Simulation summary

When Cr2Nb2TaN5 (Imm2) (pressurized to 15 GPa) is calculated with HSE06, the computed Eg is 0.00 eV.
We ran r2SCAN+rVV10 on Ni2Sr2As2N (C2/m) ([001] axis strained by +2%, remaining dimensions unchanged) and found that its computed Eg is 0.00 eV.
We ran evGW0@r2SCAN on C51H33Cl3O4S4 (P1) and found that its computed Eg is 5.10 eV.
When Ru5AgCo4 (P4/mmm) (+2% uniaxial strain parallel to [100]) is calculated with r2SCAN, the computed Eg is 0.00 eV.
When NiCl3 (R-3) is calculated with SOGGA, the computed Eg is 0.00 eV.
In experiments on unstrained GaTaO4 (P2/c), the band gap is 4.61 eV (powder, diffuse reflectance). When wolframite-type GaTaO4 (P2/c) (-1% biaxial strain in the (010) plane) is calculated with DD-RSH-CAM, the computed Eg is 6.50 eV.
When PbGe2Cl6 (C2/m) is calculated with HSE06, the computed Eg is 3.81 eV.
We ran HSE06@PBE on cubic Na3SbSe4 (pressurized to 6 GPa) and found that its computed Eg is 1.54 eV.
Measurements on ZnS0.5Te0.5 (alloy) find a band gap of 2.36 eV. When Zn2STe (R3m) is calculated with HSE06, the computed Eg is 1.26 eV.
When Lu5Se4O (I4/mmm) is calculated with SOGGA11, the computed Eg is 0.00 eV.
Measurements on unstrained In2O3 (corundum (α), R-3c) find an optical gap of 3.7 eV. We ran HSE06 on rh-In2O3 ([1-100] axis strained by -4.5%, remaining dimensions unchanged) and found that its computed Eg is 2.99 eV.
We ran mTASK on GaZnNO (Pca21) and found that its computed Eg is 2.41 eV.